First-principles data

According to r²SCAN+DMFT at 600 K with a fixed double counting, Ni11Ir [P4/mmm] (double counting: fixed, bands: r2scan, kelvin: 600) has a magnetic-ion PDOS normalized to the total DOS at the poorer DMFT gap edge (0 when the gap is absent or determined by a wide band) of 0.00 %.
According to r²SCAN+rVV10, Sn₂(PO₄)F [#14] has a volume of 15.1 A^3/atom.
At the r²SCAN+rVV10 level, Cu₂SnO₅ [#14] shows a calculated density of 6.58 g/cm³, an energy relative to the most stable decomposition products of 58 meV atom⁻¹ and a cohesion energy of 4.34 eV per atom.
At the r²SCAN level, RbAgSnBi₂ [#119] shows a formation energy per atom of -0.15 eV per atom.
According to r²SCAN+rVV10, β-MoGe2 [I4/mmm] (no spin) has a volume of 14.9 A^3/atom. In experiments on MoGe2 (Pnma), the volume is 15.65 Å³/atom (diffraction).
At the r²SCAN level, sodium aluminium hydride [#74] shows a total magnetic moment per atom of 0.00 μB/atom.
At the r²SCAN+U level, the (021) surface of ZnMn2(PO4)2·H2O [P21/c] shows a surface energy γ of 0.78 J/m².
According to r²SCAN, Cr₂MnGe [#129] has a maximum local magnetic moment of 3.53 μB, a spontaneous magnetization of 0.00 T and a magnitude of the spin polarisation P at the Fermi energy of 0.00 %.
At the r²SCAN level, ZrNbSi₂ [#2] shows a total magnetic moment per atom of 0.00 μB/atom.
According to r²SCAN+DMFT at 600 K with a fixed double counting, Hf₆Ti₂₀FeC₂₇ [#225] (double counting: fixed, bands: r2scan, kelvin: 600) has a magnetic-ion PDOS normalized to the total DOS at the poorer DMFT gap edge (0 when the gap is absent or determined by a wide band) of 0.00 %.
At the r²SCAN+rVV10 level, Cu3PdSbSe5 [P21/m] shows a volume of 21.3 A^3/atom.
According to r²SCAN+U, BiMnTeO6 [P21/c] has a total magnetic moment per atom of 0.00 μB/atom.